crystal & symmetry & system & theory & remark & result & measured \\
\hline
MgS6Zn5 & No. 156 & - & PBE+D3 & - & formation energy -1.00 eV per atom & - \\
NaPO3 (sodium metaphosphate) & No. 160 & on the lattice of AgPO3 & DFT (r2SCAN) & - & electron effective mass 0.57 electron masses & - \\
Hf3N4Ti & No. 221 & - & AM05 & - & volume 10.9 Å³ per atom & - \\
orthorhombic BaI2 & Pnma & +4.5% biaxial strain in the (001) plane & PBE0@PBE & - & computed smallest direct gap 5.280 eV & - \\
SnGeO4 & Cmmm & +1% biaxial strain in the (001) plane, other dimensions held & DFT (LDA) & - & computed smallest direct gap 0.675 eV & - \\
Co4FeNi3 & No. 115 & - & MEAM (force field) & - & lowest optical phonon at the zone centre (negative if imaginary) 146.2 cm⁻¹ & - \\
low cristobalite (silicon dioxide) & - & +2.4% biaxial strain in the (001) plane & Vashishta (force field) & - & energy relative to the unstrained cell 3.290 meV/atom; mean in-plane stress, positive in tension 1.544 GPa & - \\
Pt4P7Sb & R3 & - & MACE-MPA-0 (machine-learned potential) & - & volume 16.8 Å³ per atom & - \\
N3Sc2Y & No. 139 & +1.6% biaxial strain in the (001) plane & DFT (PBEsol) & - & energy relative to the unstrained cell 7.701 meV/atom; mean in-plane stress, positive in tension 6.192 GPa & - \\
Lu2Ge2O5 & P-3m1 & - & DFT (PBE) & - & computed band gap 0.73 eV & - \\
Al2AsP & No. 156 & +3% biaxial strain in the (0001) plane, other dimensions held & DFT (PBE) & - & lowest optical phonon at the zone centre (negative if imaginary) 91.79 cm⁻¹ & - \\
BGaP2 & No. 156 & - & GW (G0W0 from PBE) & - & computed band gap 1.04 eV & - \\
Bi9CoHf4Zr & No. 85 & - & DFT (PBE) & - & magnetic moment 0.00 μB per atom & - \\
polar orthorhombic hafnium dioxide & No. 29 & -2% biaxial strain in the (001) plane & DFT (PBE) & doubtful & energy relative to the unstrained cell 13.70 meV/atom & - \\
Al2As4BGa & No. 111 & +1.2% biaxial strain in the (001) plane & DFT (PBEsol) & - & strain normal to the (001) plane -1.043 % & - \\
wurtzite cadmium(II) selenide & No. 186 & - & WC+SOC & - & computed band gap 0.37 eV & band gap 1.7 eV (bulk) \\
Cs2AuInCl6 & Pmn21 & - & DFT (PBE) & doubtful & hole mass (harmonic mean over directions) 3.673 m_e & - \\
BN & P-6m2 & - & GW (G0W0 from PBE) & - & computed band gap 6.01 eV & optical gap 6.04 eV (deep-UV cryogenic micro-photoluminescence of the exciton) \\
beta-YDS & - & -2% biaxial strain in the (100) plane & DFT (r2SCAN) & - & volume 12.7 Å³ per atom & unstrained Y2Si2O7 (C2/m): volume 12.92 Å³/atom (280 K, diffraction) \\
InCl3 (indium trichloride) & No. 164 & at 12 GPa & HSE06@PBE & - & computed smallest direct gap 2.596 eV & - \\
AsBiClCu & No. 160 & at 1 GPa & PBE+D3(BJ) & - & change in volume -2.689 % & - \\
MgAlSe2I & P2/m & - & PBE0@PBE & - & computed smallest direct gap 2.920 eV & - \\
In2MnSnTe4 & No. 121 & -0.8% biaxial strain in the (001) plane & DFT (PBEsol) & - & computed band gap 0.00 eV & - \\
Ag2BiCo & No. 225 & - & MACE-MPA-0 (machine-learned potential) & - & volume 19.5 Å³ per atom & - \\
Se (elemental selenium) & No. 152 & +3.6% shear strain between [0001] and [11-20] & PBE+D3(BJ) & - & lowest optical phonon at the zone centre (negative if imaginary) 124.4 cm⁻¹ & - \\
Ni3Sn-type lanthanum trialuminide & No. 194 & - & DFT (PBE) & - & density of states within about 0.2 eV of the Fermi level 0.313 states/eV per atom & - \\
As4B3Ga & No. 44 & at 3 GPa & DFT (LDA) & - & density of states within about 0.2 eV of the Fermi level 0.102 states/eV per atom & - \\
V2O5 (vanadia) & No. 139 & - & DFT (PBE) & - & density of states within about 0.2 eV of the Fermi level 0.292 states/eV per atom & - \\
TiW & No. 65 & -3% biaxial strain in the (001) plane, other dimensions held & DFT (PBE) & - & density of states within about 0.2 eV of the Fermi level 1.373 states/eV per atom; mean Fermi velocity 4.158 10⁵ m/s; energy relative to the unstrained cell 44.37 meV/atom; mean in-plane stress, positive in tension -15.84 GPa & - \\
MoNTi & No. 156 & - & DFT (LDA) & - & formation energy -1.29 eV per atom & - \\
B5N8Sb3 & No. 156 & - & DFT (LDA) & - & volume 11.2 Å³ per atom & - \\
GePd2Si & No. 26 & +2.25% shear strain between [001] and [010] & DFT (PBE) & - & density of states within about 0.2 eV of the Fermi level 0.256 states/eV per atom; energy relative to the unstrained cell 2.099 meV/atom; shear stress 1.860 GPa & - \\